DFT-PBEsol run on PbBi in P4/mmm, (1 1 0)-oriented surface, 12.2-Å-thick slab finished: mean distance to the nearest neighbour = 3.370 Å, distance between the film's outermost nuclei = 9.706 Å, shortest distance between two atoms = 3.288 Å
HSE06@PBE run on Rb3Ag2AuC6N6 in P-1 finished: calculated band gap = 4.5 eV
DFT-PBEsol run on SnGe5 in Imm2 finished: energy of formation = 0.0 eV per atom
DFT (LDA) run on CrB-type ZrNi, Mn substitutional on Ni (Mn_Ni), doped with 25% manganese finished: density of states within about 0.4 eV of the Fermi level = 0.991 states/eV per atom
PBE+D3(BJ) run on ordered TiS0.5Se1.5 in P3m1, Sc substitutional on Ti (Sc_Ti) (next to 6 Se), site fraction 1/8 finished: density of states within about 0.4 eV of the Fermi level = 0.495 states/eV per atom
optB86b-vdW run on B2 RhAl in Pm-3m, (110) surface, 17.0 Å film (remark: doubtful: it includes the strain energy of another functional's geometry) finished: surface energy = 2.1 J/m²
mBJ run on GaAlO3 in R32 finished: calculated widest gap near the Fermi level = 6.014 eV, calculated gap between filled and empty levels = 6.014 eV [expt.: GaAlO3 (alloy, R-3c): band gap = 6.45 eV (film, XPS energy-loss onset)]
DFT-r2SCAN run on ordered K0.5Rb0.5Au in Fm-3m, neutral Au vacancy (V_Au), 32-atom supercell (remark: doubtful) finished: net spin moment of the cell = 0.247 μB, largest spin moment on one atom = 0.002 μB